| compound | symmetry | system | functional | remark | result | expt. |
|---|---|---|---|---|---|---|
| Mo1 Te8 W3 | #44 | - | rev-vdW-DF2 | doubtful | average electron effective mass 0.45 m0 | - |
| wurtzite InP | #186 | strained +0.75% in shear between [0001] and [1-100] | r2SCAN+D3(BJ) | - | computed minimum direct energy gap 1.104 eV | InP (P63mc): band gap = 1.42 eV (nanostructure, 300 K, photoluminescence) |
| Mn4VPtC2 | Immm | - | PBEsol+DMFT | - | largest lasting magnetic moment of any d shell in the paramagnetic regime 0.489 μ_B; largest instantaneous d-electron local moment 2.009 μ_B; quasiparticle mass enhancement 1.536 | - |
| As1 Ga3 In1 Sb3 | #160 | -1% [11-20] uniaxial strain | r2SCAN meta-GGA | - | computed energy band gap 0.18 eV | - |
| C8H4I2O2 | #15 | - | r2SCAN+D3(BJ) | doubtful | directionally averaged hole effective mass (harmonic mean) 4.607 m0 | - |
| Ag1 Ni7 | #166 | - | DFT (PBEsol) | - | formation energy from the elements 0.12 eV per atom | - |
| MgRh5P | P4/mmm | - | SevenNet-l3i5 (machine-learned potential) | - | elastic constant C44 51.84 GPa; isotropic Poisson ratio (VRH) 0.359; polycrystalline P-wave velocity 5.486 km s⁻¹; polycrystalline transverse sound velocity 2.571 km s⁻¹; ΘD (elastic) 351.3 K | - |
| W4S2Se5Te | P3m1 | - | GFN1-xTB (tight binding) | - | bulk modulus K 63 GPa | - |
| Cr1 Nb7 | #139 | - | DFT (PBEsol) | - | D(E) averaged from about 0.2 eV below to about 0.2 eV above EF 1.316 states/eV per atom | - |
| CaSiF6 | R-3 | +1% uniaxial strain along [0001] | HSE06 hybrid DFT | doubtful: the pseudopotential, basis or grid may have caused an error | lattice parameter a 5.477 Å; mass density 2.527 g cm⁻³ | unstrained CaSiF6 (R-3): a = 5.35, c = 13.583 Å (laboratory powder X-ray diffraction); unstrained CaSiF6 (phase not stated): density = 2.66 g/cm³ (291 K) |
| Cu3Au-type VPt3 | - | - | DFT (PBEsol) | - | mean atomic volume 14.5 Å3/atom | volume = 14.49 Å³/atom (diffraction) |
| As3 Na1 Zn4 | #166 | -0.8% [11-20] uniaxial strain | HSE06 hybrid DFT | - | computed minimum direct energy gap 0.823 eV; energy difference ΔE with respect to the unstrained lattice 0.659 meV per atom; applied uniaxial stress (σ > 0 for tension) -0.858 GPa | - |
| Rh2I5Br | Cm | - | optPBE-vdW | doubtful | directionally averaged hole effective mass (harmonic mean) 2.481 m0 | - |
| Ge3 Ru4 V1 | #139 | - | PET-OMat-S (machine-learned potential) | - | bulk modulus K 213 GPa | - |
| PdLi4 | Immm | - | HSE06 hybrid DFT | - | D(E) averaged from about 0.2 eV below to about 0.2 eV above EF 0.271 states/eV per atom | - |
| AuMnZrS4 | Imma | - | r2SCAN meta-GGA | - | D(E) averaged from about 0.4 eV below to about 0.4 eV above EF 0.275 states/eV per atom; spin polarization P close to the Fermi level 87.32 %; maximum local spin moment 3.935 μ_B | - |
| Ga1 Na3 | #123 | - | HSE06 hybrid DFT | - | formation energy from the elements 0.06 eV per atom | - |
| Ga1 Pt4 Sn1 Y4 | #128 | - | PET-OMAD-S (machine-learned potential) | - | polycrystalline transverse sound velocity 1.726 km s⁻¹; ΘD (elastic) 210.1 K | - |
| Ag2 Hg1 Sb1 Te4 | #121 | - | BEEF-vdW | - | formation energy from the elements -0.01 eV per atom | - |
| F6 Ga1 Ni1 Tl1 | #149 | - | DFT (PBEsol) | without LO-TO splitting | ω_max(Γ) 519 1/cm | - |
| Cs2 Hf1 K2 Se4 | #21 | - | DD-RSH-CAM | - | computed energy band gap 4.57 eV | - |
| Np1 Si2 | #15 | +4.5% equibiaxial strain in (001), other strain components zero | DFT-LDA | doubtful: the result may have an error that comes from the set-up or the analysis | maximum local spin moment 3.482 μ_B | - |
| C1 Cu1 N1 | #183 | -1.2% isotropic strain within the (11-20) plane | SCAN+rVV10 | - | directionally averaged hole effective mass (harmonic mean) 1.978 m0; energy difference ΔE with respect to the unstrained lattice 5.545 meV per atom; average in-plane stress (tensile positive) -4.870 GPa | - |
| Ba1 Ga4 Mg1 | #191 | - | DFT (PBEsol) | - | mean atomic volume 22.2 Å3/atom | - |
| double perovskite Ba2YSbO6 | #225 | strained +6.75% in shear between [110] and [001] | mBJ | - | computed energy band gap 5.24 eV | - |
| ZnLa2C2 | I4/mmm | - | OFR2 | - | formation energy from the elements -0.19 eV per atom | - |
| rock salt HgO | #225 | - | rev-vdW-DF2 | - | bulk modulus K 124 GPa | HgO (Pnma): bulk modulus = 44 GPa (powder, high-pressure X-ray diffraction) |
| In3Sb2Te | P63/mmc | - | PET-MAD-S 1.6 (machine-learned potential) | - | formation energy from the elements -0.16 eV per atom | - |
| Ge1 Ti1 V1 | #139 | strained +6.75% in shear between [100] and [001] | MACE-MPA-0 (machine-learned potential) | - | energy difference ΔE with respect to the unstrained lattice 15.98 meV per atom; stress in shear 4.824 GPa | - |
| Co2 Cu1 Ir2 Pt1 Si6 | #6 | - | MACE-MPA-0 (machine-learned potential) | doubtful: the cells may differ in a second way, such as a distortion that only some of them made, so their differences needn't come from the stated change | mean atomic volume 14.4 Å3/atom | - |
| Mg7 O8 Zn1 | #166 | - | revM06 | - | computed energy band gap 7.77 eV | - |
| Au4 Hf2 Pd3 | #12 | - | r2SCAN+D3(BJ)-ATM | doubtful: it includes the strain energy of another functional's geometry | formation energy from the elements -0.63 eV per atom | - |